According to LDA, MgZn2O3 (P3m1, #156) has a calculated largest spacing between adjacent energy levels near the Fermi level of 1.187 eV and a calculated HOMO-LUMO gap of 1.187 eV. In experiments on MgZn2O3 (alloy, P63mc), the band gap is 3.99 eV (film, optical transmission). According to LDA, V(Zn)^0 in MgZnO2 (P3m1, #156) (36-atom supercell at +1.5% (0001) epitaxial strain) has a calculated largest spacing between adjacent energy levels near the Fermi level of 2.053 eV and a calculated HOMO-LUMO gap of 0.000 eV. In experiments on Mg0.5Zn0.5O (alloy), the band gap is 4.5 eV (film, metastable solid solution). According to PBE+D3(BJ), zinc-blende AlP (F-43m) has a calculated largest spacing between adjacent energy levels near the Fermi level of 1.632 eV and a calculated HOMO-LUMO gap of 1.632 eV. In the lab, it shows a band gap of 2.45 eV (300 K, indirect). At the PBE0@PBE level, V(Cl)^0 in PbFCl-type BaFCl (24-atom simulation cell) shows a calculated largest spacing between adjacent energy levels near the Fermi level of 5.196 eV, a calculated HOMO-LUMO gap of 1.783 eV, a M_tot per cell of 1 μ_B and a largest local magnetic moment (spin contribution) of 0.015 μ_B. According to r2SCAN, Cu(i)^0 in LuNiP (F-43m, #216) (24-atom simulation cell) has a calculated largest spacing between adjacent energy levels near the Fermi level of 0.216 eV and a calculated HOMO-LUMO gap of 0.000 eV. According to SCAN, a neutral Mg vacancy in MgZnGe2O6 (R3) (40-atom cell) has a calculated largest spacing between adjacent energy levels near the Fermi level of 3.520 eV and a calculated HOMO-LUMO gap of 0.000 eV. At the HSE03 level, a neutral Si vacancy (site 1 of 2) in Si2SnGeO8 (Cmm2) (24-atom cell) shows a calculated largest spacing between adjacent energy levels near the Fermi level of 2.753 eV, a calculated HOMO-LUMO gap of 0.052 eV, a M_tot per cell of 4 μ_B and a largest local magnetic moment (spin contribution) of 0.563 μ_B. At the PBEsol level, Zn(Ga)^0 in CdZnGa4O8 (F-43m, #216) (28-atom simulation cell) shows a calculated largest spacing between adjacent energy levels near the Fermi level of 1.556 eV and a calculated HOMO-LUMO gap of 0.000 eV.